Computed values

LDA run on orthorhombic Hf2TiCrN4 (Pmm2, No. 25), +1.6% (100) biaxial strain, out-of-plane dimension fixed finished: calculated electronic band gap = 0.00 eV
SCAN run on rhombohedral FePt (R-3m, No. 166) finished: cell volume per atom = 13.5 Å³ per atom [experiment: FePt (P4/mmm): volume 13.80 Å³/atom (diffraction)]
optB88-vdW run on rhombohedral MoPt2Al4 (R-3m, No. 166), in the CrPt2Al4 lattice finished: D(E) averaged from about 0.4 eV below to about 0.4 eV above EF = 0.638 states/eV per atom
HSE06 run on monoclinic Ag2CdSiSe2Te2 (C2, No. 5) finished: cell volume per atom = 28.6 Å³ per atom